First-principles data

Compound	Space group	Case	experiment	Method	Electron affinity (EA) [eV]
zincblende CdS (110) surface	F4̄3m	6.2 Å thick layer	CdS (P63mc): electron affinity 4.8 eV (single crystal, photoemission)	PBEsol	4.12